Compound & Space group & System & Method & Remark & Result & experiment \\
\hline
trigonal Sn3Se2Te & P-3m1 & input structure in space group P3m1 & rev-vdW-DF2 & - & relative total energy (P-3m1 phase taken as zero) 0.00 meV atom⁻¹ & - \\
Cu2HgGeS4 & Fmm2 & - & GGA-PBEsol & - & volume per atom 19.5 Å^3/atom & Cu2HgGeS4 (I-42m): volume = 19.84 Å³/atom (diffraction) \\
L12 VCo3 & - & - & GGA-PBEsol & - & volume per atom 10.4 Å^3/atom & VCo3 (P6/mmm): volume = 11.21 Å³/atom (diffraction) \\
tetragonal Ba5In & P4/mmm & - & r²SCAN & - & bulk modulus B 10 GPa & - \\
orthorhombic Ge7C & Pmm2 & - & r²SCAN & - & maximum distance from Ge to its first-shell neighbors 2.513 Å & - \\
orthorhombic Cd3Be2S5 & Imm2 & lattice fixed to that of Cd3Be2Se5 & GGA-PBEsol & - & bulk modulus B 36 GPa & - \\
tetragonal PtAl4Sn & P4/mmm & - & HSE & without LO-TO splitting & ω_max(Γ) 364 cm-1 & - \\
monoclinic FeMnPtPd2Ni3 & Pm & under 3 GPa & HSE & doubtful: the cell isn't fully relaxed & density of states within about 0.2 eV of the Fermi energy 0.364 states/eV per atom; spin polarisation near the Fermi level -35.24 %; maximum atom-resolved spin moment 4.222 μ_B & - \\
monoclinic YbIn2O4 & C2/m & strained +3% in shear between [0001] and [1-100] & HSE & 4f levels left out & calculated lowest direct band-gap energy E_dir 1.935 eV & - \\
CaCrCoC2 & I-4m2 & spins parallel & rVV10 & - & volume per atom 12.5 Å^3/atom & - \\
rhombohedral Al7As3P4 & R3m & - & SevenNet-l3i5 (machine-learned potential) & - & volume per atom 21.9 Å^3/atom & - \\
orthorhombic Li3PSe4 & Pmn21 & biaxially strained by -1.6% in the (010) plane & PET-MAD-S 1.6+D3(BJ) (machine-learned potential) & - & strain energy Es 1.532 meV atom⁻¹; average in-plane stress (σxx + σyy)/2 (tensile > 0) -0.687 GPa & - \\
monoclinic Cu2HgPbSe2Te2 & C2 & - & r²SCAN & - & lattice parameter a 13.59 Å; lattice constant b 6.099 Å; unit cell dimension c 6.098 Å; volumetric mass density 6.963 g/cm3; mean nearest-neighbor separation 2.535 Å; β (conventional cell) 116.5 degrees & - \\
orthorhombic KCO2H & Cmcm & - & HSE & - & volume per atom 14.3 Å^3/atom & - \\
tetragonal Ag2CdSiTe4 & I-4 & lattice fixed to that of Ag2ZnSiTe4 & r²SCAN & - & calculated Eg 1.15 eV & - \\
monoclinic Pt2Sn3 & P21/m & biaxially strained by +1.5% in the (010) plane & GGA-PBEsol & - & density of states within about 0.2 eV of the Fermi energy 0.337 states/eV per atom; average in-plane stress (σxx + σyy)/2 (tensile > 0) 1.631 GPa & - \\
Ta3PdNi2 & P4/mmm & - & RPA@r²SCAN & - & ΔHf -0.18 eV atom⁻¹ & - \\
tetragonal MgPt4PdSb & P4/mmm & - & optB86b-vdW & - & volume per atom 17.0 Å^3/atom & - \\
tetragonal KAlSe2 & I4/mcm & biaxially strained by +2.4% in the (001) plane & HLE17 & - & calculated lowest direct band-gap energy E_dir 3.892 eV & - \\
monoclinic Mg6Rh4ZnCdSi4 & Cm & - & GGA-PBEsol & - & calculated Eg 0.00 eV & - \\
Nb3Cr & P63/mmc & - & SevenNet-l3i5 (machine-learned potential) & - & lowest zone-center optical phonon frequency (negative if imaginary) 36.90 cm-1 & - \\
monoclinic Y2ScBiS6 & C2/m & - & r²SCAN & - & harmonic mean of the directional hole effective masses 1.392 m_e & - \\
Al2SbP & I-42d & at 2 GPa & DD-PBE0 & - & calculated Eg 1.22 eV & - \\
rhombohedral SrNiPdSi & R3m & - & GGA-PBEsol & - & density of states within about 0.2 eV of the Fermi energy 0.554 states/eV per atom; Fermi velocity averaged over the Fermi surface 5.740 10⁵ m/s & - \\